First-principles data

Task: estimate the r²SCAN+rVV10 result for SmAlSF4 (space group Pm, #6).
Answer: density 4.85 g/cm^3 and energy relative to the most stable decomposition products 68 meV atom⁻¹

Q: What does r²SCAN+rVV10 give for Mg3VN2Se2 (space group P2_1/c, #14)?
A: The atomic volume is 16.3 Å^3/atom.

Q: What does r2SCAN meta-GGA give for NbO2F (space group R3, #146)?
A: The magnetic moment per atom is 0.00 Bohr magnetons per atom.

Task: estimate the r²SCAN+U result for Cs2KFeF6 (space group Fm-3m).
Answer: B0 40 GPa

Q: What does DFT (PBEsol) give for the (130) surface of Sc2Nb3Mn9Al (space group Imma, #74)?
A: The surface energy γ is 2.89 J/m^2.

Task: estimate the r2SCAN meta-GGA result for Cd2Zn3O5 (space group P4/mmm, #123).
Answer: calculated bandgap energy 0.00 eV
Experimentally, Cd0.4Zn0.6O (alloy, wurtzite, P63mc) has an optical gap of 2.95 eV (direct, electrodeposited polycrystalline film, optical transmission).

Task: estimate the PBEsol+DMFT at 600 K with a fixed double counting, paramagnetic result for CoRh2 (space group Immm, #71) (double counting: fixed, bands: pbesol, kelvin: 600).
Answer: energy gap from paramagnetic DMFT 0.0 eV, DMFT mass enhancement 1.80, DMFT Sommerfeld coefficient per mole of formula units 23.0 mJ/(mol K²), DMFT long-time local moment along one axis in the paramagnetic state, maximum over sites 0.90 μB and maximum DMFT instantaneous local moment √⟨m_z²⟩ 1.72 μB

Q: What does r2SCAN meta-GGA give for the (100) surface of Cs5Bi3Br10F4 (space group Fm-3m, #225)?
A: The surface energy γ is 0.06 J/m^2.

Task: estimate the r2SCAN meta-GGA result for Ta3AgSi (space group P2_1/m, #11).
Answer: E_form -0.34 eV per atom

Task: estimate the r2SCAN meta-GGA result for TaV2C2 (space group C2/m, #12).
Answer: atomic volume 11.1 Å^3/atom

Task: estimate the HSE06 hybrid DFT result for Cd3ZnO4 (space group R-3m, #166).
Answer: calculated direct gap Eg^dir 1.22 eV
Measurements on Cd3ZnO4 (alloy, Fm-3m) find an optical gap of 2.8 eV.

Task: estimate the r2SCAN meta-GGA result for vaterite-type YBO3 (space group C2/c, #15).
Answer: density 4.50 g/cm^3, energy relative to the most stable decomposition products -83 meV atom⁻¹ and crystal binding energy relative to isolated atoms 7.14 eV per atom

Task: estimate the r²SCAN+rVV10 result for ScAlP2 (space group P3m1).
Answer: E_form -1.19 eV per atom

Q: What does r²SCAN+rVV10 give for Tl2CdSnTe4 (space group I-42m, #121)?
A: The atomic volume is 32.8 Å^3/atom.
Experiment gives it a volume of 32.02 Å³/atom (175 K, diffraction).

Q: What does r²SCAN+rVV10 give for ZnBe2Te3 (space group Cc)?
A: The E_form is -0.47 eV per atom.

Q: What does r2SCAN meta-GGA give for Ba4ZrIr2O12 (space group R-3m, #166) (remark: the magnetic order is undecided)?
A: The largest atomic magnetic moment is 0.99 μB and the saturation magnetic polarisation Js is 0.00 T.

Task: estimate the r2SCAN meta-GGA result for AgZnAlO3 (space group R3m, #160).
Answer: magnetic moment per atom 0.00 Bohr magnetons per atom

Task: estimate the r2SCAN meta-GGA result for face-centered cubic Mg.
Answer: E_form 0.02 eV per atom

Q: What does DFT (PBEsol) give for the (010) surface of Al2Ge2O7 (space group P1, #1)?
A: The surface energy γ is 1.09 J/m^2.

Task: estimate the r2SCAN meta-GGA result for SrOs2O6 (space group R32, #155).
Answer: atomic volume 12.6 Å^3/atom

Task: estimate the r2SCAN meta-GGA result for Tc4Os3Al (space group C2/m, #12).
Answer: E_form -0.18 eV per atom

Q: What does r2SCAN meta-GGA give for WIr3Si4 (space group C2/m, #12)?
A: The magnetic moment per atom is 0.00 Bohr magnetons per atom.

Q: What does r2SCAN meta-GGA give for ScWRe2C3 (space group P3m1, #156)?
A: The calculated bandgap energy is 0.00 eV.

Q: What does r2SCAN meta-GGA give for PrNiSb (space group F-43m, #216)?
A: The density is 7.66 g/cm^3 and the energy relative to the most stable decomposition products is 57 meV atom⁻¹.